| Crystal | Symmetry | Case | Method | Remark | Calculated band gap E_g [eV] | experimental value |
|---|---|---|---|---|---|---|
| WTi | Cmmm | - | vdW-DF-cx | - | 0.00 | - |
| SnPbY2O6 | R-3 | - | LAK | - | 3.69 | - |
| Tl3NbSe4 | I-43m | - | r2SCANh | - | 2.64 | - |
| VMo2TiTe8 | Pm | (001)-plane biaxial strain: -3.6% | vdW-DF-cx | - | 0.00 | - |
| CsCl-type RuTi | - | - | PBE+rVV10L | - | 0.00 | band gap 0 eV (B2, a metal, no gap) |
| Al2GaYN4 | P-42m | [110], [001] shear strain component = +1.8% | HSE06@PBE | - | 3.06 | - |
| β′-ZnAg | Pm-3m | (001)-plane biaxial strain: -1.5% | DFT-PBE | - | 0.00 | unstrained ZnAg (phase not stated): band gap 0 eV (metallic, no gap) |
| fcc Ni | - | - | rVV10 | - | 0.00 | band gap 0 eV (a metal, no gap) |
| GaInAs2 | Cm | uniaxially strained by -0.8% along [010] | DFT-r2SCAN | - | 0.36 | Ga0.5In0.5As (alloy, F-43m): band gap 0.72 eV (polycrystal, 300 K, direct, n = 5e16 to 2.5e18 cm-3, photoconductivity) |
| HfSTe | - | two-dimensional structure | WC | doubtful: the gap is so narrow that the bands may be crossed or inverted | 0.13 | - |
| V2ScN2Br | P-6m2 | - | DFT-PBEsol | - | 0.00 | - |
| NiPt2TiSi4 | Pm | (010)-plane biaxial strain: +2.4% | DFT-PBEsol | - | 0.00 | - |
| SeS2 | C2 | C2 atomic arrangement with 33% mixed pairs | HSEsol | - | 2.12 | - |
| NiTiZr2Si4 | Pm | biaxially strained by -4.5% in the (100) plane, cell otherwise fixed | DFT (LDA) | - | 0.00 | - |
| NbNaO3 | Amm2 | uniaxially strained by -3% along [010] | HSE06@PBE | - | 3.91 | unstrained NbNaO3 (Pbcm): band gap 3.26 eV |
| BaGeF2I2 | R-3m | - | r2SCAN+rVV10 | - | 1.83 | - |
| In5Al3P7As | Cm | -3% biaxial strain in the (001) plane | vdW-DF-C09 | - | 1.21 | - |
| demicheleite-(Cl) (BiSCl) | - | under an applied pressure of 1.5 GPa | DFT-HSE06 | - | 2.48 | BiSCl (SbSI type, Pnma) at ambient pressure: band gap 1.89 eV |
| PbSnV2H2 | Pmm2 | - | DFT-PBEsol | - | 0.00 | - |
| MoSnW2Se4Te4 | Cm | (100)-plane biaxial strain: +2% | r2SCAN+rVV10 | - | 0.00 | - |
| NaRbHI | P4mm | uniaxially strained by +2% along [001] | PBE+D3 | - | 3.56 | - |
| MgGeN2 | P3m1 | - | DFT-HSE06 | - | 1.44 | MgGeN2 (Pna21): band gap 4.28 eV (film, optical transmittance) |
| Bi | - | two-dimensional structure | rev-vdW-DF2 | - | 0.53 | - |
| 2H-MoTe2 | P63/mmc | - | rev-vdW-DF2 | - | 0.70 | band gap 1.0 eV (2H, indirect, bulk) |
| AlIn5P6 | P-4m2 | - | DFT-PBEsol | - | 0.88 | - |
| Al4ZnCdO8 | F-43m | under an applied pressure of 20 GPa | DFT (LDA) | - | 3.71 | - |
| wurtzite AlN | P6_3mc | (11-20)-plane biaxial strain: -4.5% | PBEsol0 | - | 6.28 | unstrained AlN (adamantine, P63mc): band gap 6.2 eV (300 K) |
| MgSiN2 | R3m | - | GW (G0W0@PBE) | - | 3.16 | MgSiN2 (Pna21): band gap 5.6 eV (X-ray emission and absorption) |
| wurtzite AlSb | - | (11-20)-plane biaxial strain: +2.4% | HSE06@PBE | - | 1.40 | unstrained AlSb (phase not stated): band gap 1.6 eV (indirect, conduction minimum at X) |
| rock-salt SrSe | Fm-3m | - | HSE06@PBE | - | 3.17 | optical gap 3.73 eV (NaCl type, 300 K, absorption edge) |
| BiAgCl4 | - | two-dimensional structure, in the unit cell of NaBiCl4 | HSEsol | - | 2.80 | - |
| ZnMg2O3 | P-3m1 | - | PBE0@PBE | - | 5.61 | - |